DFT results

Compound	Symmetry	Case	Method	Atomic volume [Å³/atom]	experiment
WC-type tantalum monoarsenide	-	-	PET-OMat-S (machine-learned potential)	17.6	-
potassium lanthanum sulfide	R-3m	(0001) biaxial strain, ε = +1.5%	LDA	27.8	unstrained KLaS2 (R-3m): volume 28.79 Å³/atom (300 K, diffraction)
Sc3BTl	Pm-3m	-	optB88-vdW	20.4	volume 18.47 Å³/atom (diffraction)
ordered AlAs0.5Sb0.5	P-4m2	(001) biaxial strain, ε = +2%	rSCAN	26.6	-
rutile germanium oxide	P42/mnm	Pnnm before geometry optimization	MACE-MPA-0 (machine-learned potential)	9.7	volume 9.26 Å³/atom (diffraction)
tin zinc oxide SnZnO2	I-42d	-	PBEsol	15.2	-
ordered K0.75Li0.25I	Pm-3m	-	PBE	42.5	-
gallium aluminum arsenide GaAl2As3	I-4m2	-	LDA	22.4	-
hcp Mg	P63/mmc	-	MACE-MPA-0 (machine-learned potential)	22.8	volume 23.79 Å³/atom (diffraction)
zinc-blende mercuric selenide	F-43m	pressure: 4 GPa	Stillinger-Weber (force field)	26.3	HgSe (F-43m) at ambient pressure: volume 28.15 Å³/atom (diffraction)
rock-salt TaC	Fm-3m	-	r2SCAN	11.1	volume 11.04 Å³/atom (diffraction)
L12 Pd3Ti	Pm-3m	-0.8% uniaxial deformation along [001]	vdW-DF-cx	14.5	unstrained Pd3Ti (Pm-3m): volume 13.94 Å³/atom (diffraction)
rock-salt calcium sulphide	Fm-3m	+2% uniaxial deformation along [001]	r2SCAN+rVV10	23.2	unstrained CaS (Fm-3m): volume 23.03 Å³/atom (diffraction)
lanthanum ruthenium silicide LaRu2Si2	I4/mmm	-	r2SCAN	17.9	-
AlBN2	P3m1	-	AM05	8.2	-
rock-salt titanium mononitride	-	-	PBE	9.6	volume 9.51 Å³/atom (diffraction)
B2 TiRu	Pm-3m	-	PET-OMAD-S (machine-learned potential)	14.1	volume 14.47 Å³/atom (diffraction)
ordered Cd0.5Zn0.5Se	P-4m2	-2% uniaxial deformation along [001]	Stillinger-Weber (force field)	24.9	-
ordered AlAs0.5P0.5	P-4m2	SL with (m, n) = (3, 3)	PBEsol	21.7	-
O3-sodium cobalt oxide	-	pressure: 7.5 GPa	PET-OMAD-S (machine-learned potential)	8.8	-
GeSSe	P3m1	-	PBE+D3(BJ)	20.8	-
Na4ICl3	Pm-3m	-	PBE	26.3	-
minrecordite ZnCaC2O6	-	-	PBE	11.1	-
wurtzite zinc(II) sulfide	P63mc	-	PET-MAD-S 1.6 (machine-learned potential)	19.6	volume 19.81 Å³/atom (diffraction)